DFT results

BaSi4O9 in P-6c2, Ru substituting for Si (4-fold site), 1 in 8 by DD-RSH-CAM → calculated largest gap near E_F 6.296 eV, calculated energy separation between the highest filled and lowest empty states 6.296 eV
half-Heusler NbCoGe by r²SCAN → calculated largest gap near E_F 1.338 eV, calculated energy separation between the highest filled and lowest empty states 1.338 eV
hexagonal perovskite Ba₅Ta₄O₁₅, yttrium incorporated on the barium sublattice (Y_Ba) (site 1 of 3), substituted fraction x = 1/5 by HSE (remark: doubtful: the k-mesh, or the interpolation on it, may be too coarse) → calculated largest gap near E_F 4.317 eV, total magnetization of the cell 0.000 μ_B, largest atomic spin magnetic moment 0.000 μ_B [experiment: undoped Ba5Ta4O15 (P-3m1): band gap 4.5 eV (powder, diffuse reflectance)]
SrCu₂B₂O₆ in I4/mcm, tetragonal, barium incorporated on the strontium sublattice (Ba_Sr), substituted fraction x = 1/4 by HSE12s (remark: not the ground state) → calculated largest gap near E_F 4.732 eV, calculated energy separation between the highest filled and lowest empty states 4.732 eV, total magnetization of the cell 8 μ_B, largest atomic spin magnetic moment 0.772 μ_B
MgZnO2 in P4/nmm, Cu substituting for Zn, 1 in 8 by HSE (remark: doubtful) → calculated largest gap near E_F 3.164 eV [experiment: MgZnO2 (alloy, P63mc): band gap 4.5 eV (film)]
BeHg₂Te₃ in Cm, monoclinic by DSH → calculated largest gap near E_F 1.354 eV, calculated energy separation between the highest filled and lowest empty states 1.354 eV
SbTeI in C2/m, S substituting for Te, 1 in 12 by HSE06+D3(BJ) → calculated largest gap near E_F 1.229 eV, calculated energy separation between the highest filled and lowest empty states 1.229 eV [experiment: undoped SbTeI (phase not stated): optical gap 1.25 eV (along c, light polarised E parallel to c)]
In₂Al₂PSb₃ in P-4m2, tetragonal, neutral antisite aluminum on the phosphorus sublattice (Al_P), calculated in a cell of 32 atoms by r²SCAN → calculated largest gap near E_F 0.699 eV, calculated energy separation between the highest filled and lowest empty states 0.000 eV
Cs₂GeAs₂ in Ibam, orthorhombic, tellurium incorporated on the arsenic sublattice (Te_As), substituted fraction x = 1/12 by r²SCAN+rVV10 → calculated largest gap near E_F 0.553 eV, calculated energy separation between the highest filled and lowest empty states 0.344 eV
Rb₄PbBr₆ in R-3c, rhombohedral, neutral rubidium-site vacancy (V_Rb) (6-fold site), calculated in a cell of 44 atoms by r²SCAN+rVV10 → calculated largest gap near E_F 4.186 eV, calculated energy separation between the highest filled and lowest empty states 0.000 eV
Ba₂SrB₂O₆ in C2/m, monoclinic, neutral antisite strontium on the barium sublattice (Sr_Ba), calculated in a cell of 33 atoms by DD-RSH-CAM → calculated largest gap near E_F 7.224 eV, calculated energy separation between the highest filled and lowest empty states 7.224 eV
orthorhombic CZGeS, iridium incorporated on the zinc sublattice (Ir_Zn), substituted fraction x = 1/4 by HSE → calculated largest gap near E_F 0.886 eV, calculated energy separation between the highest filled and lowest empty states 0.886 eV, total magnetization of the cell 1 μ_B, largest atomic spin magnetic moment 0.517 μ_B [experiment: undoped Cu2ZnGeS4 (wurtz-stannite, Pmn21): band gap 2.25 eV (direct)]
In₆AlSb₇ in I-4m2, tetragonal, neutral indium-site vacancy (V_In) (site 3 of 3), calculated in a cell of 28 atoms by r²SCAN → calculated largest gap near E_F 0.216 eV, calculated energy separation between the highest filled and lowest empty states 0.000 eV
Cs2TeCl4I2 in I4/m, neutral Te vacancy, 36-atom cell by r²SCAN+rVV10 → calculated largest gap near E_F 1.298 eV, calculated energy separation between the highest filled and lowest empty states 1.298 eV
Sc2In3GaN6 in C2/m, neutral N vacancy (next to 4 In and 2 Sc), 36-atom cell by HSE → calculated largest gap near E_F 0.886 eV, calculated energy separation between the highest filled and lowest empty states 0.000 eV
BiAlF6 in R-3, Ge substituting for Bi, 1 in 4 by HSE → calculated largest gap near E_F 2.960 eV, calculated energy separation between the highest filled and lowest empty states 1.849 eV, total magnetization of the cell 1 μ_B, largest atomic spin magnetic moment 0.357 μ_B
Ba2TiSnO6 in Fm-3m, S substituting for O, 1 in 24 by RS-DDH → calculated largest gap near E_F 3.910 eV, calculated energy separation between the highest filled and lowest empty states 3.910 eV
Mg₃Zn₅S₅Te₃ in P3m1, trigonal, neutral zinc-site vacancy (V_Zn) (site 4 of 5), calculated in a cell of 48 atoms by r²SCAN → calculated largest gap near E_F 1.089 eV, calculated energy separation between the highest filled and lowest empty states 0.000 eV
zinc monoselenide in P4₂/mnm, tetragonal, antimony incorporated on the selenium sublattice (Sb_Se), substituted fraction x = 1/16 by EV93 → calculated largest gap near E_F 1.554 eV, calculated energy separation between the highest filled and lowest empty states 0.000 eV [experiment: undoped ZnSe (cubic, F-43m): band gap 2.6 eV]
BeZnSi₂As₄ in I-4, tetragonal, mercury incorporated on the zinc sublattice (Hg_Zn), substituted fraction x = 1/4 by HSEsol → calculated largest gap near E_F 1.663 eV, calculated energy separation between the highest filled and lowest empty states 1.663 eV
1T-HfS2 in P-3m1, Ir substituting for Hf, 1 in 9 by TASK → calculated largest gap near E_F 1.776 eV, calculated energy separation between the highest filled and lowest empty states 0.000 eV [experiment: undoped HfS2 (1T octahedral layered, P-3m1): band gap 1.96 eV]
ZnAl2Te4 in P-42m, In substituting for Al, 1 in 8 by DD-r²SCANH → calculated largest gap near E_F 2.311 eV, calculated energy separation between the highest filled and lowest empty states 2.311 eV
tantalum(IV) selenide, sulfur incorporated on the selenium sublattice (S_Se) in a sheet, substituted fraction x = 1/24 by HSE → calculated largest gap near E_F 0.213 eV, calculated energy separation between the highest filled and lowest empty states 0.000 eV
CsRbAs3 in Fmmm, K substituting for Cs, 1 in 6 by DD-RSH-CAM → calculated largest gap near E_F 1.330 eV, calculated energy separation between the highest filled and lowest empty states 1.330 eV